{"formula": "B6P", "sg": "R-3m", "case": "on the r2SCAN structure", "xc": "B3LYP", "computed E_g [eV]": 3.73, "measured": "band gap 3.3 eV (300 K, indirect)"}
{"formula": "In2Te3", "sg": "Imm2, no. 44", "xc": "PBE", "computed E_g [eV]": 0.11, "measured": "In2Te3 (sphalerite, high-temperature, F-43m): band gap 1.0 eV (298 K, approximate)"}
{"formula": "galenobismutite (Bi2PbS4)", "xc": "r2SCANh", "remark": "it relaxed far from the starting structure", "computed E_g [eV]": 1.65}
{"formula": "CaTe2O5", "sg": "P21/c, no. 14", "xc": "r2SCAN+D4", "computed E_g [eV]": 3.83}
{"formula": "pyrochlore Ti2Y2O7", "xc": "HSE06", "computed E_g [eV]": 4.55}
{"formula": "columbite Nb2CaO6", "case": "single point on the r2SCAN geometry", "xc": "HSE06", "computed E_g [eV]": 5.33}
{"formula": "cubic BaF2", "sg": "Fm-3m, no. 225", "xc": "r2SCAN+D3", "computed E_g [eV]": 7.45, "measured": "band gap 10.6 eV (probably a direct gap, at 298 K, by two-photon absorption)"}
{"formula": "Li2BeF4", "sg": "R-3", "xc": "HSEsol", "computed E_g [eV]": 10.05}
{"formula": "Cu3KS2", "sg": "C2/m, no. 12", "xc": "PBE0", "computed E_g [eV]": 2.18, "measured": "band gap 1.46 eV (powder, UV-vis absorption)"}
{"formula": "CoGa2O4", "sg": "Imma", "xc": "r2SCANh", "computed E_g [eV]": 2.11, "measured": "CoGa2O4 (spinel, Fd-3m): optical gap 3.55 eV (single crystal, ellipsometry)"}
{"formula": "HgBaSe2", "sg": "Pmc21, no. 26", "case": "lattice parameters and atomic positions from r2SCAN+rVV10", "xc": "r2SCAN with spin-orbit coupling", "computed E_g [eV]": 1.10, "measured": "band gap 1.56 eV (optical diffuse reflectance spectroscopy)"}
{"formula": "CoP2", "sg": "P21/c, no. 14", "case": "single point on the r2SCAN geometry", "xc": "PBE0", "computed E_g [eV]": 1.38, "measured": "band gap 0.34 eV (powder, temperature dependence of resistivity)"}